Computed values

WSSe, sheet, +2% uniaxial strain in its plane, at right angles to a shortest lattice vector by GFN1-xTB (tight binding) => calculated smallest direct gap 1.984 eV
TiHfO4 (No. 115), under an applied pressure of 5 GPa by GGA-PBEsol => calculated smallest direct gap 2.437 eV
w-BAs by GW (G0W0 from PBE) => calculated smallest direct gap 2.960 eV [observed: BAs (zinc blende, F-43m): smallest direct gap = 4.12 eV (300 K, spectroscopic ellipsometry)]
GeSi2 (No. 74) by GW (G0W0 from PBEsol) => calculated smallest direct gap 1.406 eV